CsCl-type LaIn / r²SCAN+rVV10 / volume 30.6 Å^3/atom
Sn3SiGe5C9 (#157), +2% biaxial strain in the (0001) plane, other dimensions held / PBEsol / calculated band gap 1.22 eV
silica (#33), +1.6% uniaxial strain along [001] / optB88-vdW / volume 13.3 Å^3/atom; vs experimental value: unstrained SiO2 (P3221): volume = 12.55 Å³/atom (diffraction)
wurtzite gallium arsenide (#186), -0.75% biaxial strain in the (0001) plane / GW (G₀W₀@PBE) / calculated smallest direct gap 1.229 eV; vs experimental value: unstrained GaAs (sphalerite, F-43m): band gap = 1.43 eV (at Γ)
YGaAlN3 (#8), +3% uniaxial strain along [100] / PBE (remark: doubtful) / hole effective mass mh* harmonically averaged over directions 1.978 m_0
InSbSTe2, two-dimensional (2D) nanosheet / PBE (remark: without LO-TO splitting) / highest Γ-point phonon frequency 222 cm-1
ZrTi2FeNi2 (#11) / PBE / N(E) within ~0.4 eV of EF 0.738 states/eV per atom
gallium antimonide (#123), on the lattice of AlSb / r²SCAN / N(E) within ~0.2 eV of EF 0.507 states/eV per atom / average vF 13.15 10⁵ m/s
ScTa (#164) / LDA / N(E) within ~0.2 eV of EF 1.279 states/eV per atom / average vF 2.150 10⁵ m/s
KZn2BO3Cl2 (#155), -0.8% biaxial strain in the (0001) plane / PBEsol / calculated band gap 3.79 eV; vs experimental value: unstrained KZn2BO3Cl2 (R32): optical gap = 6.42 eV (UV absorption edge)
Hf3SSe5 (#146), +0.5% biaxial strain in the (0001) plane / optB88-vdW / hole effective mass mh* harmonically averaged over directions 0.606 m_0 / ΔE vs. the undeformed cell 0.560 meV per atom / average in-plane normal stress (+ tensile, − compressive) 0.704 GPa
YScAlN3 (#156) / LDA / G_Hill 130.7 GPa / isotropic Young's modulus in the Voigt–Reuss–Hill (VRH) scheme 326.1 GPa / elastic tensor component C11 390.9 GPa / elastic tensor component C12 138.6 GPa / elastic tensor component C13 107.6 GPa
Ga4SeS3 (#156), +1.5% biaxial strain in the (0001) plane / PBE+D3(BJ) (remark: without LO-TO splitting) / highest Γ-point phonon frequency 340 cm-1
GaAl2Sb3 (#44), -1% uniaxial strain along [010] / PBE / volume 30.0 Å^3/atom
Y2Sc3N5 (#12), +1.5% biaxial strain in the (001) plane, other dimensions held / PBE / average nearest-neighbor distance 2.291 Å / d_min(Sc–first shell) 2.267 Å / first-shell Sc bond distance (max.) 2.387 Å
PbZnS2 (P3m1) / LDA / CBM effective mass 0.38 m_0